1. monoclinic NbTaLu<sub>2</sub>O<sub>8</sub> [P2], neutral Ta-on-Lu antisite defect (site 1 of 2), supercell of 24 atoms: DFT-PBE computed widest gap near the Fermi level 3.299 eV, computed gap between filled and empty levels 0.000 eV
2. Ge<sub>8</sub>S<sub>2</sub>Te<sub>5</sub>Se, 2D sheet: DFT-PBEsol formation energy -0.1 eV per atom
3. Y2HfGeO7 [Cm], (010) surface, 13.9 Å film: DFT-PBEsol surface energy 1.2 J/m²
4. orthorhombic NiPdSi<sub>2</sub> (100) [Pmn2<sub>1</sub>], 6.8 Å thick film: DFT-PBE surface energy 1.5 J/m²
5. trigonal ZnCdO<sub>2</sub> [P3m1]: DFT-PBEsol lattice constant a 3.369 Å, lattice constant c 5.615 Å, density 6.311 g/cm³, mean distance to the nearest neighbour 2.012 Å, shortest distance between two atoms 1.935 Å
6. In2SeS [P-3m1], sheet, 2 layers: DFT (LDA) cleavage energy 0.2 J/m²
7. tetragonal yttrium oxide chloride (100) [P4/nmm], 3.9 Å thick film: DFT-PBE ionization potential 7.2 eV
8. stishovite (silicon(IV) oxide), neutral Si vacancy, supercell of 24 atoms: PBEsol+D3(BJ) (remark: doubtful: the moment doesn't fit the electron count, so bands are partly filled on this k-mesh) net spin moment of the cell 3.108 μB, largest spin moment on one atom 0.526 μB
9. HfSiSe [Pmmn], neutral Se vacancy, under -1% of biaxial strain in the (100) plane, 24-atom cell, from the pure elements: DFT-PBEsol formation energy 3.3 eV
10. orthorhombic NbRuO<sub>4</sub> [Cmmm]: DFT-PBEsol net magnetic moment 0.0 μB per atom
11. rhombohedral rubidium(I) oxide (Rb<sub>2</sub>O) [R-3m], (10-11) surface plane, 7.3 Å thick film: DFT-PBE ionization potential 1.8 eV
12. orthorhombic Ge<sub>5</sub>C<sub>3</sub> [Pmm2], P substituting for C (site 2 of 2), 16.7% P-doped: GFN1-xTB (tight binding) density of states within about 0.4 eV of the Fermi level 0.171 states/eV per atom
13. monoclinic SnGe<sub>2</sub>Si<sub>7</sub>C<sub>2</sub> [Cm]: DFT-PBEsol formation energy 0.3 eV per atom
14. rhombohedral RhMo [R-3m], Ni substituting for Rh, -1% biaxial strain in the (0001) plane (cubic {111}), 1 in 16 substituted: DFT-PBEsol substitution energy 0.4 eV
15. rhombohedral Al<sub>2</sub>InScO<sub>6</sub> [R3], neutral In-on-Sc antisite defect, pure-element reservoirs, 40-atom supercell: rev-vdW-DF2 (remark: doubtful: it includes the strain energy of another functional's geometry) formation energy 5.4 eV
16. tetragonal magnesium ditantalate (MgTa<sub>2</sub>O<sub>6</sub>) [P4<sub>2</sub>/mnm], (001) surface plane, 4.6 Å thick film: DFT-PBE (remark: doubtful: it includes the strain energy of another functional's geometry) surface energy 2.5 J/m²
17. HfZr2N4 [I-42d]: PET-OMat-S (machine-learned potential) bulk modulus 126 GPa
18. Ti2Si3C5 [R3m], neutral Ti vacancy (site 1 of 2), 40-atom cell, from the pure elements: SevenNet-l3i5+D3(BJ) (machine-learned potential) formation energy 6.1 eV
19. LiAg2 [P-3m1]: DFT-PBE lattice constant a 2.935 Å, lattice constant c 6.836 Å
20. Na2HPO4 [P21], F substituting for O (site 4 of 4), 1 in 16: SevenNet-l3i5 (machine-learned potential) substitution energy 0.9 eV
21. indium monophosphide (InP), (110) surface plane, 16.7 Å thick film: Vashishta (force field) surface energy 0.6 J/m² [observed: surface energy 0.86 J/m² (single crystal, (110) face, indentation bend fracture)]
22. wurtzite aluminium antimonide (11-20) [P6<sub>3</sub>mc], 6.5 Å thick film: DFT-PBEsol mean distance to the nearest neighbour 2.653 Å, distance between the film's outermost nuclei 4.839 Å, shortest distance between two atoms 2.633 Å
23. trigonal Co<sub>2</sub>Rh [P-3m1]: DFT-PBE lowest optical phonon at the zone centre (negative if imaginary) 103.7 cm⁻¹
24. Janus SnSSe [P3m1], 2D sheet, 3 monolayers: PBE+D3(BJ) (remark: doubtful) ionization potential 6.3 eV
25. rock-salt titanium(IV) carbide (001) [Fm-3m], 17.2 Å thick film: DFT-PBE work function 4.5 eV [observed: work function 3.8 eV ((001) face, experiment quoted from Oshima et al.)]
26. tetragonal CdZnSe<sub>2</sub> [P-4m2]: PBE+D3(BJ) shear modulus (Hill average) 15.40 GPa, Young's modulus (Hill average) 39.46 GPa
27. trigonal Al<sub>2</sub>Ta<sub>3</sub>Ti<sub>3</sub>C<sub>4</sub> [P3m1], Zr substituting for Ti (site 3 of 3), site fraction 1/12: DFT (r2SCAN) lattice constant a 3.115 Å, lattice constant c 18.77 Å, mean distance from the doped site to its 3 nearest neighbours 2.218 Å, change in volume per atom 0.996 %
28. Hg3Zn3TeSe5 [P31m]: PBE0 computed band gap 1.5 eV
29. Sb2S3 [Pnma], sheet, 2 layers: PBE+D3(BJ) electron affinity 4.1 eV
30. palladium (Pd), (110) surface plane, 6.8 Å thick film: DFT (LDA) density of states within about 0.2 eV of the Fermi level 2.272 states/eV per atom
31. Mo3Ru3Co [R3m], (11-20) surface, 4.0 Å film: PET-OMat-S (machine-learned potential) surface energy 2.4 J/m²
32. zirconium(IV) oxide (ZrO<sub>2</sub>), (100) surface slab, t ≈ 9 Å, outermost Zr atoms replaced with Ti: DFT-PBE mean distance to the nearest neighbour 1.977 Å, height between the outermost atoms 7.198 Å, distance from a replaced site to the nearest atom of the rest of the film 1.863 Å